Measurements on LiGaO2 (Pna21) find a = 5.395, b = 6.367, c = 5.005 Å (diffraction, on the paper's own axes). Calculations on LiGaO2 (space group Pna21, #33) with vdW-DF-cx yield a unit cell dimension a of 5.421 angstrom, a b of 6.401 angstrom and a lattice parameter c of 5.043 angstrom.
In experiments on SrS (Fm-3m), a = 6.02 Å (cubic). With DFT-r2SCAN, we obtain for NaCl-type SrS a unit cell dimension a of 6.042 angstrom.
In experiments on Sb (R-3m), the volume is 30.21 Å³/atom (299 K, diffraction). With r²SCANh, we obtain for rhombohedral Sb (space group R-3m) a V/N of 32 Å³ per atom.
Calculations on Ba3Tb2P4S16 (space group Pbcn, #60) (at the r²SCAN equilibrium geometry) with r²SCANh (remark: 4f levels left out) yield a theoretical E_gap of 3.4 eV.
With revTPSS, we obtain for zinc-blende AlP a V/N of 21 Å³ per atom.
Calculations on rock-salt EuS with r²SCAN+rVV10 yield a spin magnetic moment of Eu of 6.77 μB.
Experimentally, BeO (P63mc) has a zone-centre TO phonon of 682 cm⁻¹ (wurtzite (bromellite), A1). Calculations on wurtzite BeO (space group P63mc) with DFT-r2SCAN (remark: the highest polar mode's) yield an ωTO(Γ) of 714 cm^-1.
Calculations on orthorhombic K3SbS4 with rVV10 yield a theoretical minimum direct energy gap of 1.89 eV.
In experiments on TeO2 (P41212), the electronic permittivity is 5.38 (alpha, tetragonal paratellurite, single crystal, along c, 300 K, FT-IR reflectance). With r²SCAN+D3, we obtain for alpha-TeO2 an optical permittivity ε_opt of 5.13.
In the lab, YSb (Fm-3m) shows a = 6.165 Å (NaCl type). With rVV10, we obtain for NaCl-type YSb a unit cell dimension a of 6.246 angstrom.
As measured, Pd2HfIn (Fm-3m) has a = 6.534 Å (polycrystal, powder X-ray diffraction). With SCAN, we obtain for Pd2HfIn (space group Fm-3m) a unit cell dimension a of 6.506 angstrom.
When Te (P3121) is measured, the cohesive energy is 46 kcal/mol (heat of sublimation). Calculations on trigonal Te (space group P3121, #152) with r²SCAN+rVV10 yield an energy of cohesion of 2.51 eV/atom.
When K2SO4 (Pnma) is measured, the shear modulus is 17.4 GPa, the Young's modulus is 44.1 GPa and the Poisson's ratio is 0.27. With r²SCAN+D3, we obtain for K2SO4 (space group Pnma) an orientation-averaged shear modulus G of 20.9 GPa, an isotropic Young's modulus of 52.9 GPa, a Poisson's ratio of a randomly oriented polycrystal of 0.266, an elastic stiffness c11 of 70.5 GPa, an elastic stiffness c12 of 25.4 GPa and an elastic stiffness c13 of 23.8 GPa.
With optB88-vdW, we obtain for Cu3Mg(OH)6Cl2 (space group P-3m1) a formation energy per atom of -1.2 eV/atom.
When OsB2 (Pmmn) is measured, a = 2.872, b = 4.684, c = 4.076 Å (diffraction, on the paper's own axes). Calculations on orthorhombic OsB2 (space group Pmmn, #59) with rVV10 yield a unit cell dimension a of 2.905 angstrom, a b of 4.719 angstrom and a lattice parameter c of 4.115 angstrom.
Experiment gives PrLuSe3 (Cmcm) a = 4.005, b = 12.996, c = 9.865 Å (single crystal, 193 K, single-crystal X-ray diffraction, on the paper's own axes). With MS2, we obtain for PrLuSe3 (space group Cmcm, #63) a unit cell dimension a of 4.013 angstrom, a b of 13.014 angstrom and a lattice parameter c of 9.916 angstrom.
When CoAs3 (Im-3) is measured, the bulk modulus is 101 GPa (skutterudite). Calculations on skutterudite CoAs3 (space group Im-3, #204) with PBE+U yield a bulk modulus B of 111 GPa.
With PBE+D3, we obtain for orthorhombic CsPbBr3 a theoretical minimum direct energy gap of 2.06 eV.
Experiment gives Tl3AsSe3 (R3m) a volume of 28.50 Å³/atom (diffraction). Calculations on Tl3AsSe3 (space group R3m) with rev-vdW-DF2 yield a V/N of 29 Å³ per atom.
In the lab, Cs2CdSn3Se8 (P212121) shows a = 7.934, b = 12.734, c = 18.539 Å (293 K, diffraction, on the paper's own axes). Calculations on Cs2CdSn3Se8 (space group P212121, #19) with MS2 yield a unit cell dimension a of 8.060 angstrom, a b of 13.171 angstrom and a lattice parameter c of 18.722 angstrom.
With MACE-MPA-0 (a learned potential that was trained on PBE), at its own relaxed structure and not DFT's, we obtain for WAl4 (space group Cm, #8) a formation energy per atom of -0.2 eV/atom.
Calculations on BaGa2Ge2O8 (space group P21/c, #14) with DFT-PBE yield a formation energy per atom of -2.0 eV/atom.
As measured, Ga2Se3 (cubic, F-43m) has a formation enthalpy of -408.8 kJ/mol (298 K). With DFT-HSE06, we obtain for beta-Ga2Se3 (space group Cc) a formation energy per atom of -0.7 eV/atom.
Experiment gives Ba2BiFeS5 (Pnma) a band gap of 1.28 eV (orthorhombic Pnma, powder, UV-vis-NIR absorption). Calculations on Ba2BiFeS5 (space group Pnma, #62) with HSE06+D3 yield a theoretical minimum direct energy gap of 2.18 eV.
With vdW-DF-cx, we obtain for perovskite SmCrO3 a formation energy per atom of -2.9 eV/atom.
When FeS2 (Pa-3) is measured, the shear modulus is 132.5 GPa (pyrite, isotropic polycrystalline average), the Young's modulus is 299.9 GPa (pyrite), the Poisson's ratio is 0.16 (295 K, Voigt-Reuss-Hill average of measured elastic constants), the C11 is 381.8 GPa (cubic, single crystal) and the C12 is 31 GPa (pyrite, single crystal, 298 K). With vdW-DF2, we obtain for pyrite FeS2 (space group Pa-3) an orientation-averaged shear modulus G of 100 GPa, an isotropic Young's modulus of 232 GPa, a Poisson's ratio of a randomly oriented polycrystal of 0.158, an elastic stiffness c11 of 285 GPa, an elastic stiffness c12 of 27.0 GPa and an elastic stiffness c13 of 27.0 GPa.
With r²SCAN, corrected for spin-orbit coupling, we obtain for monoclinic KLuW2O8 a formation energy per atom of -2.8 eV/atom.
Experimentally, PbS (Fm-3m) has a band gap of 0.41 eV (direct). Calculations on galena (PbS) (space group Fm-3m) (on the r2SCAN+rVV10 structure) with r²SCAN+rVV10 with independent particles and HSE06's gap, where absorption reaches 1 per μm yield a theoretical optical band gap energy of 0.94 eV.
Calculations on Heusler Ni2NbAl (at the r²SCAN equilibrium geometry) with RPA yield a formation energy per atom of -0.4 eV/atom.
In experiments on CsSnCl3 (Pm-3m), the band gap is 2.83 eV (cubic perovskite, powder, 300 K, UV-visible diffuse reflectance). With PBE0, we obtain for cubic perovskite CsSnCl3 a theoretical E_gap of 1.9 eV.
Calculations on La5Si3 (space group I4/mcm, #140) with PBE0 yield a net spin moment of 0.0 μB per atom.
As measured, LaAuSb2 (P4/nmm) has a = 4.436, c = 10.432 Å (diffraction). Calculations on LaAuSb2 (space group P4/nmm, #129) with B3LYP yield a unit cell dimension a of 4.498 angstrom and a lattice parameter c of 10.997 angstrom.